Simulation summary

- Mg1 Na4 O6 W1 [C2/c]: r2SCAN+rVV10 net moment 0.0 μB per atom
- In1 N2 Y1 [R3m]: r²SCAN energy of formation -1.0 eV per atom
- Ba2 Nb2 O5 [I4/mmm]: r²SCAN net moment 0.0 μB per atom
- As2 Co1 Sc3(201) [Pnma], nonmagnetic calculation: r²SCAN surface energy 1.4 J/m²
- calcium carbonate (CaCO<sub>3</sub>) [P2<sub>1</sub>/c]: r²SCAN computed band gap 6.3 eV
- Ca2 H1 Mn2 N3 [Cmcm]: r²SCAN volume 12 Å³ per atom
- Co1 Mo1 P4 [P2<sub>1</sub>2<sub>1</sub>2]: r2SCAN+rVV10 net moment 0.0 μB per atom
- antiperovskite Fe<sub>3</sub>RhN: r²SCAN density 8.36 g/cm³, energy above competing phases 42 meV/atom, cohesive energy 4.98 eV/atom, states at Fermi level 0.61 per eV per atom
- Ge1 Mn2 [Fm-3m]: r²SCAN bulk modulus 71 GPa
- As1 Na1 Sn1 [P6<sub>3</sub>mc]: r²SCAN computed least direct gap 0.80 eV [measured: smallest direct gap 0.76 eV (powder, diffuse reflectance)]
- B2 Y3 [Pmmm]: r²SCAN largest atomic moment 0.14 μB, magnetisation 0.00 T, size of the spin polarisation at Fermi level 1 %, lead of parallel spins over the best other order 5 meV per magnetic atom
- barium zirconium borate (BaZr(BO<sub>3</sub>)<sub>2</sub>) [P2<sub>1</sub>/m]: r²SCAN volume 12 Å³ per atom [measured: BaZr(BO3)2 (R3c): volume 13.07 Å³/atom (diffraction)]